Calculated properties

OFR2 gives CoIr3 [Imm2, orthorhombic] (↑↑↓) a net moment of 0.22 μB/atom. PBEsol gives a sheet of CoCrS2Br2 an ionization energy of 5.62 eV. r2SCAN gives LaLu2TaO7 [Cmcm] (+1.5% biaxial strain in the (001) plane, other dimensions held) a median energy of the optical transitions of 8.968 eV, an energy relative to the unstrained cell of 6.331 meV/atom and a mean in-plane stress, positive in tension of 5.619 GPa. r2SCAN predicts that ordered ZnSe0.5Te0.5 [Cm, monoclinic] has a mean distance from the Zn site to its 4 nearest neighbours of 2.556 Å. r2SCAN+D3(BJ) gives copper indium telluride [Pm, monoclinic] a volume of 28.2 Å³/atom. Experimentally, CuInTe2 (I-42d) has a volume of 29.33 Å³/atom (diffraction). LDA gives Fe2Si [P-3m1] (-1.6% uniaxial strain along [0001]) an energy relative to the unstrained cell of 3.530 meV/atom and a uniaxial stress, positive in tension of -7.312 GPa. r2SCAN gives Hg2Mg2CsAs3 [Pmmm, orthorhombic] a hole mass (harmonic mean over directions) of 0.225 m_e. r2SCAN+D3(BJ) gives CuC2N3 [Cmcm] (+1% uniaxial strain along [001]) a volume of 12.8 Å³/atom. LDA gives ordered CdSe0.5Te0.5 [P4/nmm, tetragonal] (+3% [100] uniaxial strain, lateral dimensions fixed) a density of states within about 0.2 eV of the Fermi level of 0.435 states/eV per atom. SevenNet-0 (machine-learned potential) predicts that Ni3CoTaZr [R3m, rhombohedral] has a volume of 13.4 Å³/atom. r2SCAN gives PdBa2O3 [Immm, orthorhombic] a density of 6.784 g/cm³, a mean distance to the nearest neighbour of 2.258 Å, a lattice constant a of 3.844 Å, a lattice constant b of 4.104 Å, a lattice constant c of 13.31 Å and a mean distance from the Ba site to its 7 nearest neighbours of 2.768 Å. When it is measured, a = 3.836, b = 4.08, c = 13.335 Å (powder X-ray diffraction, on the paper's own axes). HISS gives Ni4Zr3Ge2Si2 [Immm, orthorhombic] (+3% biaxial strain parallel to (010)) a volume of 14.9 Å³/atom. PET-OMAD-S (machine-learned potential) gives BAl4AsSb4 [Imm2] a bulk modulus of 57 GPa. BLYP predicts that Ag2MgGeSe4 [P1, triclinic] (remark: doubtful: it includes the strain energy of another functional's geometry) has an energy relative to the I-4 order of 18.82 meV/atom. rSCAN predicts that HfCSi2O8 [P3, trigonal] has a hole mass (harmonic mean over directions) of 2.522 m_e. r2SCAN predicts that AlCoRhMn [P42/mmc, tetragonal] has a net moment of 1.06 μB/atom.